{"formula": "2H-WS2", "case": "Sb(S) center, under +2.4% of biaxial strain in the (0001) plane, 1 in 16", "xc": "r²SCAN+rVV10", "remark": "doubtful: it includes the strain energy of another functional's geometry", "substitution energy E_sub [eV]": 2.90}
{"formula": "CdPtF6", "sg": "R-3", "case": "In(Cd) center, 1 in 4", "xc": "PET-OMat-S (machine-learned potential)", "substitution energy E_sub [eV]": -0.53}
{"formula": "ordered Al0.5In0.5P0.5As0.25Sb0.25", "sg": "Pmm2", "xc": "PBEsol", "Vickers hardness HV from an empirical formula [GPa]": 4.856, "polycrystalline longitudinal sound velocity [km/s]": 4.923, "speed of sound (shear waves, polycrystal) [km/s]": 2.694, "Debye temperature derived from elastic moduli [K]": 304.2}
{"formula": "NbSi2C3", "sg": "P3m1", "xc": "LDA", "DOS within ~0.4 eV of EF [states/eV per atom]": 0.308}
{"formula": "ZnHgSeTe", "sg": "R3m", "xc": "PBE", "computed energy gap [eV]": 0.00}
{"formula": "Fe4Co6AlGa", "sg": "I4/mmm", "xc": "PBE", "DOS within ~0.4 eV of EF [states/eV per atom]": 0.530, "degree of spin polarisation around EF [%]": -31.29, "highest spin moment of any atom [Bohr magnetons]": 2.803, "ΔH_mix relative to Fe2Co3Al (P4/mmm) and Fe2Co3Ga (P4/mmm) [meV/atom]": 0.190}
{"formula": "CaF2-type NiSi2 (110)", "case": "13.5 Å film", "xc": "revPBE", "workfunction [eV]": 4.51, "measured": "NiSi2 (Fm-3m): work function 5.03 eV"}
{"formula": "B20 NiSi", "sg": "P213", "case": "(001) surface, 11.2 Å film", "xc": "LDA", "DOS within ~0.2 eV of EF [states/eV per atom]": 0.350}
{"formula": "TaWS4", "sg": "Cm", "case": "two-dimensional crystal, 1 layer", "xc": "PBE+D3(BJ)", "DOS within ~0.2 eV of EF [states/eV per atom]": 0.441}
{"formula": "HfZrGeTiO8", "sg": "I-4", "xc": "r2SCAN", "mass density [g/cm³]": 6.930, "mean nearest-neighbour distance [Å]": 1.926, "a [Å]": 4.962, "lattice constant c [Å]": 10.09, "mean bond length at the Zr site for 4-fold coordination [Å]": 2.064, "mean bond length at the Ge site for 4-fold coordination [Å]": 1.773}
{"formula": "ordered CdSe0.5Te0.5 (11-20)", "sg": "R3m", "case": "6.8 Å film", "xc": "HSE06@PBE", "computed energy gap [eV]": 2.07}
{"formula": "ordered Ba0.5Sr0.5Bi3", "sg": "P4/mmm", "case": "Lu(Ba) center, 1 in 4", "xc": "PBEsol", "substitution energy E_sub [eV]": 0.83}
{"formula": "Cd2HgS2Te (11-20)", "sg": "P3m1", "case": "6.4 Å film", "xc": "PBE", "ionization energy [eV]": 5.40}
{"formula": "MgZn2Se3 (010)", "sg": "Imm2", "case": "18.3 Å film", "xc": "PBEsol", "ionization energy [eV]": 6.01}
{"formula": "CsFe2As2", "sg": "I4/mmm", "xc": "PBEsol", "a [Å]": 3.710, "lattice constant c [Å]": 15.17, "mass density [g/cm³]": 6.275, "mean nearest-neighbour distance [Å]": 2.562, "minimum atomic pair distance r_min [Å]": 2.312, "measured": "a = 3.902, c = 15.14 Å (tetragonal ThCr2Si2 type, single crystal, 300 K, four-circle X-ray diffraction)"}
{"formula": "alpha-quartz SiO2 (0001)", "sg": "P3221", "case": "9.1 Å film", "xc": "PBEsol", "mean nearest-neighbour distance [Å]": 1.595, "height difference between the highest and lowest nuclei in the film [Å]": 8.164, "minimum atomic pair distance r_min [Å]": 1.525}
{"formula": "ordered In0.5Ga0.5AlSe3", "sg": "R3", "case": "neutral H(i) center, 30-atom cell, from the pure elements", "xc": "LDA", "E_form [eV]": 0.88}
{"formula": "Hf2PSeSCl", "case": "two-dimensional crystal", "xc": "r²SCAN+rVV10", "remark": "doubtful: it includes the strain energy of another functional's geometry", "mixing energy relative to isostructural Hf2PS2Cl and Hf2PSe2Cl sheets [meV/atom]": -0.925}
{"formula": "WC-type CrC (11-20)", "case": "4.0 Å film", "xc": "PW91", "remark": "doubtful: it includes the strain energy of another functional's geometry", "specific surface energy [J m-2]": 3.49}
{"formula": "IrPd2NiGe2", "sg": "P21/m", "xc": "PBE", "polycrystalline shear modulus in the Voigt-Reuss-Hill approximation [GPa]": 41.79, "polycrystalline Young's modulus (Hill) [GPa]": 115.5, "ν_VRH": 0.382, "polycrystalline longitudinal sound velocity [km/s]": 4.408, "speed of sound (shear waves, polycrystal) [km/s]": 1.925, "Debye temperature derived from elastic moduli [K]": 262.7}
{"formula": "ordered Ge0.375Si0.625", "sg": "P3m1", "case": "P(Ge) center (site 3 of 3), 1 in 12", "xc": "MS2", "remark": "doubtful: it includes the strain energy of another functional's geometry", "substitution energy E_sub [eV]": 0.43}
{"formula": "Sr2PdO3", "sg": "Immm", "case": "F(O) center (next to 1 Pd), 1 in 15", "xc": "r2SCAN", "a [Å]": 3.527, "lattice parameter b [Å]": 4.040, "lattice constant c [Å]": 12.88, "average distance from the dopant atom to the nearest neighboring atom [Å]": 2.254, "volume change per atom [%]": 0.930}
{"formula": "C40 TaSi2 (0001)", "case": "11.0 Å film", "xc": "PBE", "DOS within ~0.2 eV of EF [states/eV per atom]": 0.734}
{"formula": "Ga2NAs (11-20)", "sg": "P3m1", "case": "7.3 Å film", "xc": "r2SCAN", "ionization energy [eV]": 5.19}
{"formula": "ordered Hf0.5Ti0.5N", "sg": "P4/nmm", "case": "C(N) center (next to 5 Hf and 1 Ti), 25% C", "xc": "revTPSS", "DOS within ~0.4 eV of EF [states/eV per atom]": 0.343}
{"formula": "Hf2Au", "case": "(001) surface slab, about 12 Å thick", "xc": "LDA", "DOS within ~0.2 eV of EF [states/eV per atom]": 1.381}
{"formula": "ScSi2TaO8", "sg": "I-4m2", "case": "Ga(Si) center (site 2 of 2), 1 in 6", "xc": "PBEsol", "remark": "doubtful: the moment doesn't fit the electron count, so bands are partly filled on this k-mesh", "net magnetic moment of the simulation cell (spin only) [Bohr magnetons]": 0.598, "highest spin moment of any atom [Bohr magnetons]": 0.085}
{"formula": "ordered Sc0.6Al0.4N (001)", "sg": "Immm", "case": "22.8 Å film", "xc": "PBEsol", "ionization energy [eV]": 3.13}
{"formula": "rocksalt AlAs", "case": "neutral V(As) center, 54-atom cell, Al-rich", "xc": "PET-OMAD-S (machine-learned potential)", "E_form [eV]": 0.90}
{"formula": "Cu2CdTiS4", "sg": "I-42m", "xc": "r2SCAN", "electron effective mass m* [mₑ]": 0.85}
{"formula": "NbWS2Se2", "sg": "Cm", "xc": "PET-OMat-S (machine-learned potential)", "remark": "doubtful: it includes the strain energy of another functional's geometry", "formation energy [eV atom⁻¹]": -0.79}
{"formula": "B20 CoGe", "sg": "P213", "case": "Pt substituting for Co, 1 in 16", "xc": "SevenNet-0 (machine-learned potential)", "substitution energy E_sub [eV]": 0.15}